First-principles data

Compound; Space group; Case; experimental value; Functional; Remark; Result
tetradymite (Te2Bi2S); -; -; band gap 0.22 eV (polycrystal, from the Seebeck coefficient against temperature); HSE06+D3; -; computed smallest direct gap 0.726 eV
Ba2CaTe3; P-3m1; -; -; HSE06 hybrid DFT; -; computed band gap 2.24 eV
PtNi3O6; R3; +3% biaxial strain in the (0001) plane, other dimensions held; -; MACE-MPA-0 (machine-learned potential); -; lowest optical phonon at the zone centre (negative if imaginary) 143.8 cm⁻¹
tetragonal rutile tin(IV) oxide; -; (100)-plane biaxial strain: -3.6%; unstrained SnO2 (P42/mnm): volume 11.92 Å³/atom (diffraction); DFT (PBEsol); -; volume 11.9 Å³ per atom
BaGeAs2O8; C2/m; (001)-plane biaxial strain: -0.5%; -; SevenNet-l3i5+D3(BJ) (machine-learned potential); without LO-TO splitting; top optical phonon 884 cm⁻¹
NbW3VC5; P3m1; -; -; WC; -; computed band gap 0.00 eV
TaMoZn4; F-43m; -; -; r2SCAN meta-GGA; -; "density of states within about 0.2 eV of the Fermi level 0.377 states/eV per atom; Drude plasma energy (mean over directions) 3.501 eV; resistivity times mean free path, ρλ (mean over directions) 17.58 10⁻¹⁶ Ω m²"
In6AlAs6P; R3m; -; -; AM05; doubtful: it includes the strain energy of another functional's geometry; energy of formation -0.23 eV per atom
Sn2PtSSe5; P3m1; -; -; HSE06 hybrid DFT; -; computed smallest direct gap 1.540 eV
GeSi3; P2/m; (010)-plane biaxial strain: -1.5%; -; r2SCAN meta-GGA; -; lowest optical phonon at the zone centre (negative if imaginary) 80.64 cm⁻¹
CsCdTlF4; I4mm; on the lattice of CsMgTlF4; -; r2SCAN meta-GGA; -; "mean distance to the nearest neighbour 2.344 Å; mean distance from the Cd site to its 6 nearest neighbours 2.145 Å"
Ba2LuAsO6; Fm-3m; -; -; vdW-DF2; -; mean electron mass 0.35 electron masses
BaTiAs2O8; P-3; -; -; SevenNet-0 (machine-learned potential); without LO-TO splitting; top optical phonon 896 cm⁻¹
GaAlSe3; Cmc21; -; -; rVV10; -; volume 23.8 Å³ per atom
SrCaFe4Ge4; Cmmm; -; -; HSEsol; -; computed band gap 0.00 eV
MgHg3S3Te; Pmn2_1; same cell size and shape as CdHg3S3Te; -; HSEsol; -; computed band gap 1.09 eV
In5N2PSb2; Cm; -; -; HSE06 hybrid DFT; -; volume 23.7 Å³ per atom
WSi2C3; P6_3mc; -; -; MACE-MPA-0 (machine-learned potential); -; volume 11.2 Å³ per atom
RbLiTiF6; P312; -; -; HSE06 hybrid DFT; -; energy of formation -3.42 eV per atom
In4Ga3Sb3As4; R3m; -; -; r2SCAN meta-GGA; -; volume 28.8 Å³ per atom
Mg4Se3Te; Cm; +0.5% uniaxial strain along [010]; -; DFT (PBEsol); -; static permittivity 7.6
Cd3Se2Te; P3m1; (0001)-plane biaxial strain: +3%; -; DFT (PBEsol); -; volume 31.1 Å³ per atom
MgRuGa; Pmmm; (100)-plane biaxial strain: +2.4%; -; optB88-vdW; -; volume 18.8 Å³ per atom
Fr4Ag3AuS4; C2/m; -; -; HISS+SOC; -; computed band gap 2.93 eV
ZrTiNb2N2; Pm; on the lattice of ZrTiMo2N2; -; r2SCAN meta-GGA; -; "mean distance to the nearest neighbour 2.110 Å; mean distance from the Nb site to its 3 nearest neighbours 2.144 Å"
ZnTe; P6422; -1.2% biaxial strain in the (11-20) plane; unstrained ZnTe (F-43m): band gap 2.26 eV (bulk); BEEF-vdW; -; computed band gap 0.21 eV
Hg4STe3; P3m1; -; -; WC; -; lowest optical phonon at the zone centre (negative if imaginary) 16.41 cm⁻¹
In3GaAsPSb2; Cm; -0.5% biaxial strain in the (001) plane; -; r2SCAN meta-GGA; -; "lattice constant a 14.37 Å; lattice constant b 4.342 Å; lattice constant c 7.610 Å; density 5.417 g/cm³; mean distance to the nearest neighbour 2.560 Å; shortest distance from In to its first shell of neighbours 2.615 Å"
GaB4As5; Cm; -; -; r2SCAN meta-GGA; -; volume 15.3 Å³ per atom
PtCd3; Pmmm; -; -; r2SCAN-L; -; volume 19.2 Å³ per atom
InAlTe3; Cc; -; -; DFT (PBEsol); doubtful; "mean electronic relative permittivity 10.31; long-wavelength refractive index (mean over directions) 3.210"
TiRhAs; F-43m; -; TiRhAs (Pnma): volume 14.88 Å³/atom (diffraction); DFT-LDA; -; volume 16.3 Å³ per atom